Simulation summary

compound	space group	system	functional	resistivity from phonons at 300 K (in the basal plane) [μΩ cm]	resistivity from phonons at 300 K (along c) [μΩ cm]	electron-phonon coupling constant λ	electrons' mean free path at 300 K [nm]	lab value
LaNi2P2	I4/mmm	at 7.5 GPa	r²SCAN	27.38	16.33	0.352	8.106	LaNi2P2 (I4/mmm) at ambient pressure: resistivity = 152 μΩ cm (polycrystal, 300 K, four-probe ac)
Cu3Te2	P4mm	-	GGA-PBEsol	21.79	31.24	0.308	8.136	-